compound, symmetry, case, theory, V/N [Å^3/atom], experiment
Ni₆CoMn, No. 123, -, SevenNet-l3i5 (machine-learned potential), 11.1, -
AlBN2, Imm2, -, PBE+D3(BJ), 9.6, -
VTi₃Si₈, No. 21, ε_biax = -2% in the (001) plane, GGA-PBEsol, 13.0, -
GaIn₂SeS₃, No. 156, under 1.5 GPa, PBE+D3(BJ), 23.7, -
C₄Si, No. 166, -, r²SCAN, 7.6, -
ordered AlP₀.₂₅As₀.₇₅, No. 25, ε_biax = +1% in the (001) plane, CHGNet 0.3.0 (machine-learned potential), 22.8, -
GaAuLi₂, No. 216, under 10 GPa, GGA-PBEsol, 13.2, GaAuLi2 (F-43m) at ambient pressure: volume = 14.81 Å³/atom (diffraction)
ordered Cd₀.₅Zn₀.₅O, No. 26, [001] axis strained uniaxially by +2%, DFT-LDA, 13.6, -
MoCo3, P-6m2, -, GGA-PBEsol, 11.8, MoCo3 (P63/mmc): volume = 11.69 Å³/atom (diffraction)
CaCdSSe, Pmm2, -, revPBE, 31.7, -
HfSnSi₂O₈, No. 5, -, SevenNet-0 (machine-learned potential), 21.3, -
Al₂ZnGeO₆, No. 164, -, MACE-MPA-0+D3(BJ) (machine-learned potential), 10.4, -
Sc₂GaYB₂N₆, No. 5, under 2 GPa, GGA-PBE, 12.4, -
MnNbSi, No. 189, -, GGA-PBEsol, 13.4, volume = 14.07 Å³/atom (diffraction)
CSi₂O₆, No. 5, -, SevenNet-l3i5 (machine-learned potential), 10.8, -
VNb₂N₃, No. 8, [001] axis strained uniaxially by +3%, GGA-PBE, 10.4, -
TiMoN2, Cc, -0.75% biaxial strain in the (100) plane, GGA-PBEsol, 9.6, -
AlLa₂As₃, No. 187, under 2 GPa, GGA-PBEsol, 24.7, -
CaBPF₁₀, No. 189, -, GGA-PBE, 12.5, -
PbH₂GeO₄, No. 122, -, GGA-PBEsol, 11.6, -
AlGaInP₃, No. 44, -, GGA-PBE, 22.6, -
bcc chromium, -, under 6 GPa, GGA-PBEsol, 10.9, Cr (Im-3m) at ambient pressure: volume = 11.99 Å³/atom (diffraction)
TiHfLaLiO₆, No. 216, -, GGA-PBEsol, 12.3, -
Ni₃PdGe₂Si₂, No. 6, under 7.5 GPa, GGA-PBE, 13.2, -